Within hybrid DFT (HSE06), monoclinic TiHf2O6 (C2/c, No. 15) is found to have a theoretical E_g of 4.83 eV.

Within DFT (LDA), cubic GaIrTi6 (Pm-3, No. 200) is found to have a formation enthalpy of -0.47 eV atom⁻¹.

tetragonal Ir2Mn (I4/mmm, No. 139) was studied in r2SCAN, from the optical spectrum, where its ħω_p (Drude) equals 5.15 eV.

orthorhombic In4NiMg(132) (Cmcm, No. 63) (no spin) was studied in r2SCAN+rVV10 (remark: perhaps lowered by a distortion), where its surface formation energy equals 0.84 J m-2.

TaIBr4 (Pmmn) was studied in hybrid DFT (HSE06), where its theoretical E_g equals 3.01 eV.

Within DFT (r2SCAN), tetragonal PdLi2H2 (I4/mmm, No. 139) is found to have a theoretical density of 4.15 g/cm3, an energy relative to the most stable decomposition products of -26 meV/atom, an E_coh per atom of 2.85 eV atom⁻¹ and a density of states at the Fermi energy of 0.07 per eV per atom.

monoclinic ordered ZnSnAs0.5P1.5 (C2, No. 5) was studied in hybrid DFT (HSE06), where its HSE06 BTE lattice thermal conductivity κ_L in the best-conducting direction at 300 K equals 27.81 W/(m K).

Within r2SCANh, monoclinic ZnSrB2O5 (C2, No. 5) is found to have a theoretical E_g of 5.21 eV.

Experimentally, Mo3Y2O12 (Pba2) has a volume of 16.54 Å³/atom (293 K, diffraction). orthorhombic Mo3Y2O12 (Pba2, No. 32) was studied in hybrid DFT (HSE06), where its volume equals 16.9 Å³/atom.

Within DFT (r2SCAN), orthorhombic GaMgLaO4 (Pnma, No. 62) is found to have a theoretical density of 5.11 g/cm3, an energy relative to the most stable decomposition products of 55 meV/atom and an E_coh per atom of 5.73 eV atom⁻¹.

Within r2SCAN+rVV10, InSn2Br5 (I4/mcm) is found to have an incompressibility of 19 GPa.

Within DD-RSH-CAM with spin-orbit coupling, tetragonal Cd2GeTe4 (I-4, No. 82) is found to have a theoretical DD-RSH-CAM minimum direct gap minus fundamental gap of 0.00 eV.

Within r2SCAN with independent particles and r2SCANh's gap, where absorption reaches 1 per μm, orthorhombic PbK2O3 (Cmc21, No. 36) (gap: own, wavelength: 589, thickness: 500) is found to have an absorption onset (α = 1 μm⁻¹) of 2.74 eV.

Within phonons at Γ and the response to a field (r2SCAN+rVV10), BaGe2 (Pnma) is found to have a static dielectric constant ε_s (AMSET input) of 18.6 and an effective PO phonon energy ħω_PO of 15 meV.

Within DFT (r2SCAN), orthorhombic AlZnSr2 (Amm2, No. 38) is found to have a modulus of rigidity of 17 GPa and a Young modulus of 42 GPa.

rhombohedral Co12PaB6 (R-3m, No. 166) was studied in DFT (r2SCAN), where its modulus of rigidity equals 132 GPa and its Young modulus equals 334 GPa.

As measured, BeTe (F-43m) has a highest zone-centre phonon of 461 cm⁻¹ (film, Raman scattering). Within r2SCAN+rVV10, cubic BeTe (F-43m, No. 216) (remark: without LO-TO splitting) is found to have a maximum zone-center phonon frequency (no LO-TO splitting) of 463 cm-1.

Within DFT (r2SCAN), monoclinic Ga8Ra8O19 (C2/m, No. 12) is found to have a theoretical density of 7.65 g/cm3, an energy relative to the most stable decomposition products of 153 meV/atom and an E_coh per atom of 4.82 eV atom⁻¹.

Ba2Cu(AsO4)2 (C2/m) was studied in r2SCAN+U, where its net magnetization equals 0.00 μB/atom.

SnSi2S6 (C2/c) was studied in r2SCAN+rVV10, where its highest principal lattice thermal conductivity (LTC) at 300 K from an r2SCAN phonon BTE calculation equals 3.13 W/(m K).

Be2GeSiAs4 (I-4) was studied in hybrid DFT (HSE06), where its theoretical minimum vertical gap between the valence and conduction bands equals 1.72 eV.

orthorhombic W3Ta (Immm, No. 71) was studied in DFT (r2SCAN), where its net magnetization equals 0.00 μB/atom.

Within r2SCAN+rVV10, rhombohedral Bi2TeS2 (R3m, No. 160) is found to have a modulus of rigidity of 21 GPa and a Young modulus of 52 GPa.

MoRu3 (P-6m2) was studied in r2SCAN, from the optical spectrum, where its ħω_p (Drude) equals 7.11 eV.

Within DFT (r2SCAN), Ti3NbO8 (P2/m) (remark: the magnetic order is undecided) is found to have a largest site-resolved magnetic moment of 0.11 μ_B, a μ_0M_s of 0.05 T, a magnitude of the spin polarisation P at the Fermi energy of 64 % and a min(E_non-FM) − E_FM of 2 meV per magnetic atom.

Within DFT (r2SCAN), orthorhombic Al10Fe2Y (Cmcm, No. 63) is found to have a theoretical density of 3.91 g/cm3, an energy relative to the most stable decomposition products of -15 meV/atom, an E_coh per atom of 4.10 eV atom⁻¹ and a density of states at the Fermi energy of 0.28 per eV per atom.

Within r2SCAN+rVV10, rhombohedral Sn4CaTe5 (R-3m, No. 166) (temperature: 300) is found to have a c-axis κ_lat at 300 K from first-principles Boltzmann transport (r²SCAN) of 0.93 W/(m K).

monoclinic Ti3AlKO8 (Cm, No. 8) was studied in DFT (r2SCAN), where its theoretical density equals 3.83 g/cm3, its energy relative to the most stable decomposition products equals 24 meV/atom and its E_coh per atom equals 6.37 eV atom⁻¹.

triclinic CaFeVP4O14 (P1, No. 1) was studied in Boltzmann equation in the hybrid HSE06, where its κ_C/(κ_P + κ_C) at 300 K (phonon BTE, HSE06) equals 10.12 % and its mean fractional phonon linewidth ⟨Γ/ω⟩ at T = 300 K from HSE06 equals 1.9 %.

Within r2SCAN+rVV10, tetragonal Hg2CuBS4 (I-42m, No. 121) is found to have an incompressibility of 82 GPa.

monoclinic BeAg2GeO4 (Pc, No. 7) was studied in DFT (r2SCAN), where its modulus of rigidity equals 31 GPa and its Young modulus equals 86 GPa.

cubic Re2Mo3C(111) (P4132, No. 213) was studied in DFT (r2SCAN), where its surface formation energy equals 3.14 J m-2.